Calculated properties

crystal & space group & system & measured & theory & remark & result \\
\hline
Al9 Nb1 Ta1 Ti1 & Fmm2, no. 42 & substitutional Cd impurity at the Al site (next to 8 Al, 1 Nb, 1 Ta and 2 Ti), site fraction 1/27 & - & GGA-PBE & - & lattice constant a 5.460 Å; b lattice parameter 8.643 Å; c-axis lattice parameter 16.42 Å; average distance from the impurity site to the 12 nearest atoms 2.879 Å; relative variation of the volume per atom 1.153 % \\
1T-titanium diselenide & - & sheet, 2 monolayers & - & r²SCAN & - & E$_{vac}$ − E$_F$ 5.49 eV \\
MgZnO2 & P3m1 & neutral Mg-on-Zn antisite (site 1 of 3), 36-atom cell, from the pure elements & - & MACE-MPA-0 (machine-learned potential) & - & defect formation energy -2.42 eV \\
Al3 As2 P1 & P3m1, no. 156 & neutral vacant As site (site 2 of 2), 54-atom supercell & - & GGA-PBE & - & mean radial shift ⟨Δr⟩ of the defect's first neighbours (negative if inward) -0.209 Å; maximum atomic displacement in the host lattice 0.274 Å \\
Pd3 Pt2 & C2/m, no. 12 & (100) slab, film 8.1 angstroms in thickness & - & WC & doubtful: it includes the strain energy of another functional's geometry & surface energy γ 2.05 J/m² \\
β1-NiZn & P4/mmm & (110) surface, 11.3 Å film & - & GGA-PBEsol & - & E$_{vac}$ − E$_F$ 4.64 eV \\
NiAuSn2 & P-3m1 & (10-10) surface, 10.8 Å film & - & rSCAN & - & N(E) within ~0.2 eV of E$_F$ 0.573 states/eV per atom \\
AlGa3P4 & P-43m & - & - & GGA-PBEsol & - & VRH shear modulus G 51.25 GPa; Young's modulus (Voigt–Reuss–Hill average) 128.1 GPa; second-order elastic constant C$_{11}$ 133.1 GPa; second-order elastic constant C$_{12}$ 61.65 GPa; second-order elastic constant C$_{44}$ 65.28 GPa \\
titanium trisulfide & - & sheet & - & r²SCAN & - & Γ-point frequency of the computational cell's topmost phonon branch 575.4 cm^-1 \\
Nb1 Si4 Ti1 & F222, no. 22 & (110) slab, film 6.2 angstroms in thickness & - & GGA-PBEsol & - & surface energy γ 2.67 J/m² \\
SiO2 & Pna21 & (010) surface, 14.3 Å film & bulk SiO2 (P42/mnm): optical gap = 8.75 eV (single crystal, 290 K, optical absorption threshold) & GGA-PBE & - & calculated E$_g$ (direct) 3.756 eV \\
rhombohedral graphite (carbon) & R$\bar{3}$m, no. 166 & sheet, 4 monolayers & - & GGA-PBE & doubtful: it includes the strain energy of another functional's geometry & cleaving energy -0.11 J/m² \\
cubic perovskite barium stannate & - & neutral vacant Ba site, 35-atom simulation cell, with respect to the elemental phases & - & PET-OMat-S (machine-learned potential) & - & defect formation energy 8.51 eV \\
anatase-type iridium oxide & - & - & - & r²SCAN+D3(BJ) & - & N(E) within ~0.2 eV of E$_F$ 0.568 states/eV per atom \\
SnSi5 & Imm2 & (010) surface, 11.9 Å film, hydrogen-capped & - & HSE06@PBE & - & calculated E$_g$ (direct) 1.233 eV \\
potassium & Im$\bar{3}$m, no. 229 & - & Poisson's ratio = 0.35 (bcc) & GGA-PBE & - & Voigt-Reuss-Hill Poisson ratio ν$_{VRH}$ 0.322 \\
3R-MoSe2 & R3m & sheet, 1 layer & - & r²SCAN+rVV10 & - & IP 5.53 eV \\
Al2 As1 P1 & R3m, no. 160 & - & - & GGA-PBEsol & - & volume 21.7 Å³/atom \\
zinc aluminate & Cmcm, no. 63 & - & - & GGA-PBEsol & - & hole effective mass m$_h$* harmonically averaged over directions 1.415 m0 \\
silicon ditelluride & - & sheet & - & GGA-PBE & doubtful & N(E) within ~0.4 eV of E$_F$ 0.492 states/eV per atom \\
Ge1 O4 Si1 & C222$_1$, no. 20 & substitutional N impurity at the O site (site 2 of 2), site fraction 1/16 & - & HSE06@PBE & - & calculated energy gap between occupied and unoccupied states 3.047 eV; net spin magnetization integrated over the cell 1 μB; highest spin magnetic moment among all atomic sites 0.297 μB \\
Ge1 Si5 W3 & Imm2, no. 44 & (010) slab, film 14.6 angstroms in thickness & - & GGA-PBE & - & E$_{vac}$ − E$_F$ 4.89 eV \\
tetragonal Fe2As & P4/nmm & (100) surface, 3.7 Å film & - & PET-OMat-S (machine-learned potential) & - & surface energy γ 1.12 J/m² \\
Mg1 O5 Zn4 & I4/mmm, no. 139 & (110) slab, film 6.4 angstroms in thickness & - & MACE-MPA-0+D3(BJ) (machine-learned potential) & - & surface energy γ 1.11 J/m² \\